Lattice constant a: theory against experiment

EuZn2Ge2 (P4/nmm)
- calculated, PBE+U: 4.362 Å
- calculated, PBE: 4.346 Å
- calculated, PBEsol: 4.259 Å
- measured: 4.309 Å (single crystal, single-crystal X-ray diffraction)

AlPt5P (P4/mmm)
- calculated, PBEsol: 3.901 Å
- calculated, PBE: 3.944 Å
- calculated, r2SCAN: 3.915 Å
- measured: 3.896 Å (tetragonal)
- measured: 3.898 Å (tetragonal 1-5-1 layered structure, 300 K, synchrotron powder XRD)

La3AgSnSe7 (P63)
- calculated, PBEsol: 10.75 Å
- measured: 10.805 Å (hexagonal, single crystal)

SrNi12B6 (R-3m)
- calculated, r2SCAN: 9.517 Å
- measured: 9.59 Å